## Mo3CP2 in R32
MACE-MPA-0 (machine-learned potential) results
atomic volume: 12.8 Å³/atom

## BaSr2Ca15 in C2/m
DFT (PBE) results
atomic volume: 44.5 Å³/atom

## EuGe2-type CaSi2
DFT (PBE) results
atomic volume: 21.7 Å³/atom
measured: volume 22.25 Å³/atom (diffraction)

## Ta2NbWMo2 in Cmm2
DFT (PBEsol) results
atomic volume: 16.4 Å³/atom

## TiO2 in Pnma
Buckingham (force field) results
remark: doubtful: it relaxed to a cell whose proportions differ from the given one's by over 8%
atomic volume: 17.2 Å³/atom
measured: TiO2 (P42/mnm): volume 10.40 Å³/atom (diffraction)

## TiNbCo6 in P4/mmm
PET-OMat-S (machine-learned potential) results
atomic volume: 11.8 Å³/atom

## FeB-type TiSi in Pnma
DFT (PBEsol) results
atomic volume: 14.5 Å³/atom

## Ge9Sn2C in Cm
GFN1-xTB (tight binding) results
atomic volume: 22.5 Å³/atom